Simulation summary

compound; space group; system; functional; average volume per atom [A^3/atom]; experiment
SnSeS; P-3m1; 2 + 2 superlattice; HSE06+D3; 25.0; -
NiCoPdPt3Si3Ge3; Pm; 1 + 1 superlattice; HSE; 14.0; -
hexagonal CdSe; -; -; PET-OMAD-S (machine-learned potential); 28.2; volume = 28.05 Å³/atom (diffraction)
MoSe2F; R-3m; -; r²SCAN; 19.0; -
Sn2Sr3Ba3O2; R-3m; 2 + 2 superlattice; GGA-PBEsol; 28.9; -
Pd2Pt2WMo; Pmm2; 2 + 2 superlattice; EAM (force field); 15.8; -
ordered InBr0.5Cl0.5; Pmmm; 3 + 3 superlattice; PET-OMat-S (machine-learned potential); 35.7; -
GaAlCu2O4; P2/c; 2 + 2 superlattice; r²SCAN; 10.4; -
SnSiO4; I-4m2; -; LAK; 11.2; -
CdI2-type NiO2; -; -; rVV10; 10.0; -
PbSe2; Pnnm; -; MACE-MPA-0 (machine-learned potential); 32.5; -
Rb2TeSeS4; P1; -; PET-OMAD-S (machine-learned potential); 30.3; -